{"formula": "wurtzite CuI", "sg": "P63mc", "case": "(10-10) surface, 14.5 Å film", "xc": "DFT (PBEsol)", "ionization potential (IP) [eV]": 4.6, "measured": "CuI (F-43m): ionisation energy 5.2 eV"}
{"formula": "As4P3I3", "sg": "Cm, monoclinic", "case": "ultrathin sheet, 2 layers", "xc": "PBE+D4", "remark": "doubtful", "ionization potential (IP) [eV]": 5.2}
{"formula": "ordered Ge0.5Si0.5O2", "sg": "P21/c, monoclinic", "case": "(001) face, 9.4 Å film", "xc": "HSE06@PBE", "ionization potential (IP) [eV]": 8.5}
{"formula": "TiO2(B)", "sg": "C2/m", "case": "(100) surface, 17.3 Å film", "xc": "DFT-LDA", "ionization potential (IP) [eV]": 7.8, "measured": "TiO2 (anatase, I41/amd): ionisation energy 7.3 eV (valence band maximum relative to vacuum)"}
{"formula": "GaS", "case": "ultrathin sheet", "xc": "DFT (PBE)", "ionization potential (IP) [eV]": 6.3}
{"formula": "ordered Hf0.5Zr0.5O2", "sg": "P21/c, monoclinic", "case": "(001) face, 5.4 Å film", "xc": "DFT (PBEsol)", "ionization potential (IP) [eV]": 6.9}
{"formula": "diaspore (HAlO2)", "sg": "Pnma, orthorhombic", "case": "(010) face, 7.1 Å film", "xc": "WC", "ionization potential (IP) [eV]": 6.6}
{"formula": "Cs2NaInCl6", "sg": "Fm-3m", "case": "(110) surface, 7.4 Å film", "xc": "r2SCAN meta-GGA", "ionization potential (IP) [eV]": 7.2}
{"formula": "Al5InAs6", "sg": "Cm", "case": "(010) surface, 6.1 Å film", "xc": "HSE06 hybrid DFT", "ionization potential (IP) [eV]": 5.7}
{"formula": "CdSiP2", "sg": "R3m", "case": "(11-20) surface, 7.8 Å film", "xc": "PBE+D3(BJ)", "ionization potential (IP) [eV]": 5.1}
{"formula": "InSb3Se3TeS2", "case": "ultrathin sheet", "xc": "HSEsol", "remark": "doubtful", "ionization potential (IP) [eV]": 5.7}
{"formula": "ordered ZnS0.5Te0.5", "sg": "P3m1, trigonal", "case": "(11-20) face, 8.1 Å film", "xc": "r2SCAN+D3(BJ)", "ionization potential (IP) [eV]": 5.7}
{"formula": "In2NP", "sg": "P3m1", "case": "(11-20) surface, 5.8 Å film", "xc": "DFT (PBE)", "ionization potential (IP) [eV]": 5.2}
{"formula": "ordered HgS0.5Se0.5", "sg": "P3m1, trigonal", "case": "(11-20) face, 4.2 Å film", "xc": "r2SCAN meta-GGA", "ionization potential (IP) [eV]": 5.6}
{"formula": "ordered Hf0.5Ti0.5O2", "sg": "Pc, monoclinic", "case": "(010) face, 9.8 Å film", "xc": "DFT-LDA", "ionization potential (IP) [eV]": 8.0}
{"formula": "CuPt-ordered InAs0.5Sb0.5", "sg": "R3m, rhombohedral", "case": "(11-20) face, 4.5 Å film", "xc": "HSE06 hybrid DFT", "ionization potential (IP) [eV]": 5.3}
{"formula": "zinc-blende Si0.5Ge0.5", "sg": "F-43m, cubic", "case": "(110) face, 11.9 Å film, hydrogen-capped", "xc": "HSE06 hybrid DFT", "ionization potential (IP) [eV]": 4.9}
{"formula": "β-GaSe", "case": "ultrathin sheet, 2 layers", "xc": "HSE06@PBE", "ionization potential (IP) [eV]": 5.9, "measured": "GaSe (phase not stated): ionisation energy 5.4 eV"}
{"formula": "orthorhombic PbO", "case": "ultrathin sheet, 1 layer", "xc": "HSEsol", "ionization potential (IP) [eV]": 5.5}
{"formula": "Si3GeSn2", "sg": "P3m1, trigonal", "case": "(11-20) face, 4.2 Å film, hydrogen-capped", "xc": "DFT (PBE)", "ionization potential (IP) [eV]": 5.0}
{"formula": "ordered GeS0.5Te0.5", "sg": "Cm, monoclinic", "case": "(010) face, 8.1 Å film", "xc": "DFT (PBE)", "ionization potential (IP) [eV]": 4.9}
{"formula": "ordered Sc0.8In0.2N", "sg": "Immm, orthorhombic", "case": "(010) face, 9.0 Å film", "xc": "DFT (PBEsol)", "ionization potential (IP) [eV]": 3.9}
{"formula": "HfPtS4", "sg": "P2/m, monoclinic", "case": "ultrathin sheet, 3 layers", "xc": "optB86b-vdW", "remark": "doubtful: the cells may differ in a second way, such as a distortion that only some of them made, so their differences needn't come from the stated change", "ionization potential (IP) [eV]": 6.2}
{"formula": "WSeTe", "sg": "R3m", "case": "sheet, 1 layer", "xc": "PBE+rVV10L", "remark": "doubtful", "ionization potential (IP) [eV]": 4.6}
{"formula": "InCl", "sg": "Cmcm, orthorhombic", "case": "(100) face, 6.4 Å film", "xc": "r2SCAN meta-GGA", "ionization potential (IP) [eV]": 5.4}
{"formula": "beta-Si3N4", "sg": "P63/m", "case": "(0001) surface, 7.3 Å film", "xc": "r2SCAN meta-GGA", "ionization potential (IP) [eV]": 6.0}
{"formula": "lonsdaleite (C)", "case": "(10-10) face, 4.4 Å film, hydrogen-capped", "xc": "r2SCAN meta-GGA", "ionization potential (IP) [eV]": 3.7}
{"formula": "PtSSe", "sg": "P21/m, monoclinic", "case": "ultrathin sheet, 1 layer", "xc": "PBE+D3(BJ)", "ionization potential (IP) [eV]": 5.9}
{"formula": "AgCl", "case": "film, in (001) orientation,, about 11 Å thick, with Cu for the outermost Ag", "xc": "SCAN", "ionization potential (IP) [eV]": 5.4}
{"formula": "Hf3Se2S3Te", "case": "sheet", "xc": "DFT (PBE)", "ionization potential (IP) [eV]": 5.7}
{"formula": "W2MoS4Se2", "sg": "Cm, monoclinic", "case": "ultrathin sheet, 2 layers", "xc": "DFT (PBE)", "remark": "doubtful", "ionization potential (IP) [eV]": 5.1}
{"formula": "rutile SnO2", "sg": "P42/mnm, tetragonal", "case": "(001) face, 9.7 Å film", "xc": "r2SCAN+D3(BJ)", "ionization potential (IP) [eV]": 6.8, "measured": "SnO2 (rutile, P42/mnm): ionisation energy 8.5 eV"}